DFT results

When the (11-20) facet of ferroelectric NbLiO₃ (5.1 Å thick film) is calculated with HSE06@PBE, the calculated E_g is 5.51 eV. Experiment gives bulk NbLiO3 (R3c) a band gap of 4.0 eV (approximate value).

We ran PBEsol on the (100) facet of Fe₂BaOS₂ (space group Pmmn, no. 59) (3.8 Å thick film) and found that its ionization potential (IP) is 4.23 eV.

When Hg substituting for Ga in PtGa (space group P213) (1 in 16) is calculated with PBE, the lattice parameter a is 5.000 Å, the doped-site bond distance d_avg, averaged over the 7 nearest neighbours is 2.822 Å and the relative change in volume per atom is 1.678 %.

When the (100) surface of VTaO4 (space group Cmmm) (13.1 Å film) is calculated with PBEsol, the work function Φ is 4.41 eV.

When the (11-20) surface of Cd2SeTe (space group P3m1) (4.4 Å film) is calculated with PBEsol, the average distance from each atom to its closest neighbor is 2.605 Å, the slab thickness d between the centres of the outermost atoms is 2.965 Å and the shortest interatomic contact is 2.558 Å.

When neutral Sn_Te in SnPbTe₂ (space group R-3m, no. 166) (supercell of 28 atoms) is calculated with PBEsol, the average outward displacement of the defect's nearest neighbors is -0.117 Å and the max. displacement of host atoms is 0.157 Å.

When the (11-20) facet of ordered Zr₀.₅Ti₀.₅N (space group R-3m, no. 166) (9.3 Å thick film) is calculated with vdW-DF-cx (remark: doubtful: it includes the strain energy of another functional's geometry), the surface energy γ is 2.97 J/m2.

When a sheet of SnGeSe2 (space group Pmc21) (2 layers) is calculated with HSE06@PBE (remark: doubtful), the conduction band minimum below the vacuum level is 3.73 eV.

We ran PBEsol on a neutral Hg vacancy (14-fold site) in Hg (space group P6/mmm) (27-atom cell, from the pure elements) and found that its E_f is 0.25 eV.

When the (001) facet of Ru₂Si (space group Pnma, no. 62) (3.7 Å thick film) is calculated with PBEsol, the density of states within about 0.2 eV of the Fermi energy is 0.853 states/eV per atom.

When ordered WGe₀.₇₅Si₁.₂₅ (space group Amm2, no. 38) is calculated with PET-OMat-S (machine-learned potential), the K_0 is 196 GPa.

We ran PBE0@PBE on the (010) surface of Li3Zn2SbO6 (space group C2/m) (13.7 Å film) and found that its conduction band minimum below the vacuum level is 2.66 eV.

When δ-MoN (space group P6₃mc, no. 186) is calculated with PBE, the lattice parameter a is 5.739 Å and the lattice constant c is 5.666 Å. Measurements on it find a = 5.737, c = 5.619 Å (diffraction).

When the (11-20) facet of BiKS₂ (space group R-3m, no. 166) (6.2 Å thick film) is calculated with HSE06@PBE, the calculated E_g is 1.44 eV. In the lab, bulk BiKS2 (R-3m) shows a band gap of 1.55 eV (powder, diffuse reflectance).

When the (010) surface of CoNiAl2 (space group Pmc21) (14.8 Å film) is calculated with revPBE, the work function Φ is 4.04 eV.

When Be_Ga (next to 1 As and 3 Sb) in Ga₃PAsSb (space group P3m1, no. 156) (1 of 12 replaced) is calculated with LDA, the density of states within about 0.4 eV of the Fermi energy is 0.089 states/eV per atom.

When Cl_Se in VSe₂ (space group P-3m1, no. 164) (1 of 18 replaced) is calculated with PBE+D3(BJ), the lattice parameter a is 3.286 Å, the lattice constant c is 5.998 Å, the doped-site bond distance d_avg, averaged over the 3 nearest neighbours is 2.507 Å and the relative change in volume per atom is -0.401 %.

When a (101) film of PdPt (~14 Å thick ({111} of the parent cubic lattice), outermost Pt replaced by Ru) is calculated with PBEsol, the work function Φ is 5.33 eV.

We ran LDA on wurtzite GaAs (space group P63mc) and found that its lattice parameter a is 3.969 Å and its lattice constant c is 6.544 Å. Experiment gives it a = 3.989, c = 6.564 Å (powder).

When neutral Al_Ga (4-fold site) in AlGaNAs (space group P3m1, no. 156) (supercell of 32 atoms) is calculated with r2SCAN+D3(BJ), the density of states within about 0.4 eV of the Fermi energy is 0.074 states/eV per atom.

We ran PBE on the (110) facet of α-Sn (space group Fd-3m, no. 227) (11.5 Å thick hydrogen-passivated film) (remark: doubtful: it includes the strain energy of another functional's geometry) and found that its surface energy γ relative to the bulk crystal and gas-phase H₂ is 0.493 J/m2.

When Ta5Nb (space group P2/m) is calculated with PBEsol, the average volume per atom is 17.7 Å³ per atom.

We ran PET-OMat-S (machine-learned potential) on neutral Siᵢ in SnSi₁₃ (space group Cm, no. 8) (42-atom supercell, Sn-rich conditions) and found that its E_f is 2.66 eV.

We ran PBE on the (110) facet of AlNiPdMn (space group P4mm, no. 99) (4.2 Å thick film) and found that its net spin moment is 1.07 Bohr magnetons per atom.